- InGaPAs(010) (Cm), 4.1 Å slab: GGA-PBE E_vac − E_VBM 5.3 eV
- Ge (germanium), (001)-oriented surface, 15.6 Å slab, dangling bonds saturated with H: GGA-PBEsol E_vac − E_VBM 4.5 eV
- GeSiO4 (P21), (001) surface, 7.1 Å film: PBE0@PBE E_vac − E_VBM 9.9 eV
- TiSnF8 (Cmmm), sheet, 1 layer: PBE+D3(BJ) E_vac − E_VBM 10.7 eV
- α-GeSe (Pnma), sheet, 3 layers: DFT-LDA E_vac − E_VBM 4.8 eV; vs lab value: GeSe (orthorhombic layered, Pnma): ionisation energy = 5.48 eV (XPS)
- 2H-aluminum phosphide(11-20), 17.4 Å slab: GGA-PBEsol E_vac − E_VBM 5.7 eV
- Zr4N4Cl3Br, sheet: GGA-PBEsol (remark: doubtful) E_vac − E_VBM 6.5 eV
- SrPbF4(11-20) (R-3m), 8.4 Å slab: GGA-PBE E_vac − E_VBM 6.4 eV
- ScSbSeTe2 (R3m), sheet, thickness 1 layer: PBE+D3(BJ) (remark: doubtful) E_vac − E_VBM 5.7 eV
- matlockite-type SrFBr(100) (P4/nmm), 4.2 Å slab: PBE0@PBE E_vac − E_VBM 8.3 eV
- beta-NaFeO2-type zinc germanium nitride(100), 13.5 Å slab: HSE06@PBE E_vac − E_VBM 6.4 eV
- ordered Sn0.5Ge0.5Te(010) (Cm), 8.6 Å slab: DFT-LDA E_vac − E_VBM 4.7 eV
- FeS2 (iron disulfide), (001) film, slab thickness of about 8 Å: GGA-PBE E_vac − E_VBM 4.5 eV
- YAl2N3(110) (Cmc2_1), 15.0 Å slab: LAK E_vac − E_VBM 3.9 eV
- Mg2CdZnO4 (P3m1), (11-20) surface, 6.6 Å film: r²SCAN E_vac − E_VBM 5.9 eV
- Mg3H2Cl4 (I4/mmm), (100) surface, 10.9 Å film: GGA-PBEsol E_vac − E_VBM 7.4 eV
- Sn2Sb2SeTe4(010) (Cm), 12.2 Å slab: r²SCAN E_vac − E_VBM 4.4 eV
- ScAlO3 (scandium aluminate) (R3c), (11-20)-oriented surface, 5.1 Å slab: GGA-PBE E_vac − E_VBM 6.4 eV
- ZrO2 (Pca21), (100) surface, 10.5 Å film: GGA-PBEsol E_vac − E_VBM 7.3 eV
- TiO2 (titanium dioxide), (100) film, roughly 14 Å in thickness, outermost O sites occupied by S: GGA-PBE E_vac − E_VBM 6.3 eV
- ordered Hf0.5Ti0.5S2 (C2/c), sheet, thickness of 2 layers: GGA-PBE E_vac − E_VBM 6.2 eV
- ScSb3Se2Te4, Te_Se^× defect (3-fold site) in a sheet, 20-atom simulation cell: GGA-PBEsol (remark: doubtful) E_vac − E_VBM 4.9 eV
- LiOH (P4/nmm), sheet, 2 layers: r2SCAN+D4 E_vac − E_VBM 5.3 eV
- alpha-gallium telluride, sheet, thickness of 2 layers: HSE06@PBE E_vac − E_VBM 5.2 eV; vs lab value: GaTe (C2/m): ionisation energy = 4.95 eV
- Ga3Te2Se, sheet: revPBE (remark: doubtful) E_vac − E_VBM 5.1 eV
- ThOSe (thorium oxyselenide) (P4/nmm), (100)-oriented surface, 6.0 Å slab: r²SCAN E_vac − E_VBM 4.9 eV
- AlBN2(010) (Pmc2_1), 15.1 Å slab: GGA-PBE E_vac − E_VBM 5.2 eV
- Cs2PtBr6 (cesium hexabromoplatinate), (110) film, roughly 8 Å in thickness, outermost Br sites occupied by F: HSE E_vac − E_VBM 6.8 eV
- ordered Ge0.25Si0.75(11-20) (P3m1), 11.7 Å slab, dangling bonds saturated with H: GGA-PBE E_vac − E_VBM 4.6 eV
- ordered In0.5Ga0.5As(100) (Pmn2_1), 8.3 Å slab: GGA-PBEsol E_vac − E_VBM 5.0 eV
- 3R-molybdenum ditelluride, sheet, thickness of 2 layers: DFT-LDA (remark: doubtful) E_vac − E_VBM 5.0 eV; vs lab value: MoTe2 (P63/mmc): ionisation energy = 4.9 eV ((0001) face, photoemission)
- α-cristobalite silica(110), 10.5 Å slab: DFT-LDA E_vac − E_VBM 6.7 eV; vs lab value: SiO2 (amorphous): ionisation energy = 9.4 eV